Computed values

Calculations on CuAu2Zn in P4/mmm with rMS-RPBEl yield an atomic volume of 14.9 Å³/atom.
Calculations on KInSe (potassium indium selenide) in Cmcm, no. 63 (on the lattice of KAuSe) with HSE06 hybrid DFT yield a calculated bandgap of 0.00 eV.
With r2SCAN+rVV10, we obtain for Ti2ZrS5Se in P3m1 a lowest q = 0 optical phonon frequency ν_opt (minus sign if imaginary) of 26.84 1/cm.
Calculations on Cs2SrPbBi2 in P-4m2 with PBEsol+D3 yield an atomic volume of 44.7 Å³/atom.
Calculations on HfTiSnO6 in P312 with HSE06+BSE yield a binding energy of the first direct exciton of 0.612 eV and a refractive index at 589 nm including excitonic effects of 2.300.
Calculations on Ba4Zn2As3P in Cm with GGA-PBEsol (remark: doubtful) yield an ε(0) of 23.7.
With PBEsol+SOC, we obtain for Ba2CuNiO4 in C2/m (-3% biaxial strain in the (001) plane, other dimensions held) a largest local magnetic moment (spin contribution) of 0.461 Bohr magnetons and a maximum absolute site-resolved orbital moment m_orb of 0.017 Bohr magnetons.
Calculations on ordered Nb2Te0.5Se0.5 in Imma, no. 74 with r2SCAN+D3(BJ)-ATM yield a calculated bandgap of 0.00 eV.
Calculations on the Ti-Pd-Zn-In compound TiPdZnIn in F-43m, no. 216 with BEEF-vdW yield an atomic volume of 17.1 Å³/atom.
With r2SCAN+SOC, we obtain for InBAl6N8 in P3m1, no. 156 a conduction-band effective mass of 0.49 m_e.
Calculations on Hf3PtS7Te in R3m, no. 160 with r2SCAN meta-GGA yield a mass density of 6.405 g cm⁻³, an average distance from each atom to its closest neighbor of 2.502 angstrom, a unit cell dimension a of 7.498 angstrom, a lattice parameter c of 17.29 angstrom and an average Hf-site bond length (6 nearest neighbors) of 2.604 angstrom.
With r2SCAN meta-GGA, we obtain for ordered Cs1.5Rb0.5S in P-4m2, no. 115 (at 1 GPa) a dilatation ΔV/V of -5.458 %.
With PET-MAD-S 1.6 (machine-learned potential), we obtain for β-Ga2O3 in C2/m (-2.4% uniaxial strain along [100], other dimensions held) an E(ε) − E(0) of 4.946 meV per atom and a tension-positive uniaxial stress of -6.346 GPa.
Calculations on Te2SeSO8 in Cm, no. 8 with TASK yield a calculated bandgap of 3.98 eV.
With MACE-MPA-0 (machine-learned potential), we obtain for the Ti-W-Pd compound Ti2WPd in P4/mmm, no. 123 (remark: without LO-TO splitting) a highest optical phonon frequency at Γ of 274 1/cm.
With PET-OMat-S (machine-learned potential), we obtain for CSi4 in I-4m2, no. 119 (remark: without LO-TO splitting) a highest optical phonon frequency at Γ of 635 1/cm.
With PBEsol+DMFT, we obtain for the Ti-Cu-Al compound Ti2CuAl2 in I4mm, no. 107 a largest local d moment surviving at long times in the paramagnet of 0.344 Bohr magnetons, a maximum short-time (τ = 0) d-shell moment of 1.694 Bohr magnetons and a quasiparticle mass enhancement factor m*/mb of 1.309.
Calculations on zinc metatitanate in P-1, no. 2 (+2% biaxial strain in the (001) plane) with r2SCAN meta-GGA (remark: without LO-TO splitting) yield a highest optical phonon frequency at Γ of 849 1/cm.
Calculations on Na2In2S3Se in C2 with rev-vdW-DF2 (remark: doubtful: it includes the strain energy of another functional's geometry) yield an E_form of -0.90 eV per atom.
Calculations on scandium orthotantalate in Pnc2, no. 30 with HSE06 hybrid DFT yield a unit cell dimension a of 5.141 angstrom, a cell parameter along the b axis of 4.775 angstrom, a lattice parameter c of 5.678 angstrom, a mass density of 6.907 g cm⁻³ and an average distance from each atom to its closest neighbor of 1.948 angstrom.
With WC, we obtain for ordered Mg0.5Zn0.5O in P4/nmm, no. 129 (-2% biaxial strain in the (001) plane) a calculated bandgap of 2.07 eV. As measured, Mg0.5Zn0.5O (alloy, P63mc) has a band gap of 4.5 eV (film).
Calculations on Cd2Zn2STeSe2 in Amm2, no. 38 with r2SCAN meta-GGA yield an E_form of -0.72 eV per atom.
Calculations on Ca6Bi3IBr2 in C2/m, no. 12 with r2SCAN meta-GGA yield an E_form of -1.49 eV per atom.
Calculations on the Hf-Cu-Zn compound HfCu2Zn in P4/mmm, no. 123 with DFT-LDA yield an E_form of 0.01 eV per atom.
With HSE06 hybrid DFT, we obtain for SnB2TiS6 in R-3, no. 148 an atomic volume of 20.3 Å³/atom.
With MACE-MPA-0 (machine-learned potential), we obtain for the Mn-Co-Al compound Mn2Co3Al in Cmmm, no. 65 an arithmetic mean of the Voigt and Reuss shear moduli of 102.4 GPa, a Young's modulus E in the Hill approximation of 256.1 GPa, a Poisson's ratio (Voigt–Reuss–Hill average) of 0.250, a longitudinal sound velocity vl (polycrystalline) of 6.464 km/s, a polycrystalline shear wave velocity of 3.731 km/s and an elastic Debye temperature θD of 541.7 K.
Calculations on SrZn2In in F-43m with r2SCAN meta-GGA (remark: doubtful) yield an average Fermi velocity of 10.41 10⁵ m/s.
Calculations on La3ScO6 (lanthanum scandium oxide) in R-3, no. 148 with MACE-MPA-0 (machine-learned potential) yield an E_form of -3.63 eV per atom.
With vdW-DF2, we obtain for La2ZnO4 (lanthanum zinc oxide) in I4/mmm, no. 139 an E_form of -3.13 eV per atom.
Calculations on sodium bisulfide in P2_1/m, no. 11 with HSE06 hybrid DFT yield a mass density of 1.792 g cm⁻³, an average distance from each atom to its closest neighbor of 1.779 angstrom, a unit cell dimension a of 3.933 angstrom, a cell parameter along the b axis of 4.488 angstrom, a lattice parameter c of 5.973 angstrom and a conventional unit cell angle β of 99.80 °. Measurements on it find a = 3.916, b = 4.454, c = 5.938 Å (4 K, neutron powder diffraction, on the paper's own axes). Measurements on NaHS (R-3m) find a density of 1.79 g/cm³ (given as specific gravity).
With r2SCAN+rVV10, we obtain for Pb2P2Te5 in P-3m1, no. 164 a mass density of 7.066 g cm⁻³, an average distance from each atom to its closest neighbor of 2.951 angstrom, a unit cell dimension a of 4.181 angstrom, a lattice parameter c of 17.30 angstrom and an average Pb-site bond length (6 nearest neighbors) of 3.188 angstrom.
With r2SCAN meta-GGA, we obtain for Cs2Ac2SeS3 in Pm, no. 6 (+1.6% uniaxial strain along [100], other dimensions held) an ε(0) of 11.7.